First-principles data

| Formula | Symmetry | Case | experiment | Theory | Enthalpy of formation [eV per atom] |
|---|---|---|---|---|---|
| FeNi3N | Pm-3m, cubic | - | - | r²SCAN | 0.07 |
| Li2Ni3IrO8 | C2/m | - | - | r2SCAN+U | -1.27 |
| copper(II) fluoride (CuF2) | P4_2/n, tetragonal | - | CuF2 (P21/c): formation enthalpy = -543 kJ/mol (298 K) | r2SCAN+D4 | -1.81 |
| Na2NiTiO4 | Pmma, orthorhombic | - | - | r²SCAN | -2.27 |
| CeNi6Al3 | P6/mmm | - | - | GGA-PBE | -0.42 |
| mercury (Hg) | P6/mmm, hexagonal | spin-restricted | - | GGA-PBE | -0.01 |
| La3SbO3 | C2/m | - | - | r2SCAN+rVV10 | -3.12 |
| TiW2 | I4/mmm, tetragonal | - | - | r²SCAN | -0.03 |
| lithium carbonate (Li2CO3) | Cmc2_1, orthorhombic | - | Li2CO3 (C2/c): formation enthalpy = -1200 kJ/mol, or -2.1 eV/atom (thermochemical compilation) | r²SCAN | -2.00 |
| LiMgP | P4_2/mmc, tetragonal | - | - | r2SCANh | -0.88 |
| ScZrAs4 | Pmn2_1, orthorhombic | - | - | r²SCAN | -0.94 |
| WIrB4 | P-6m2, hexagonal | - | - | r²SCAN | -0.24 |
| CoF3 | P42/mnm | - | CoF3 (R-3c): formation enthalpy = -790 kJ/mol (298 K) | r2SCANh | -2.28 |
| Yb3BiN | Pm-3m, cubic | - | - | r²SCAN | -1.22 |
| Mg2SnS4 | I-4, tetragonal | - | - | r²SCAN | -1.10 |
| NiCrOF5 | Pc, monoclinic | - | - | r2SCAN+U+rVV10 | -2.26 |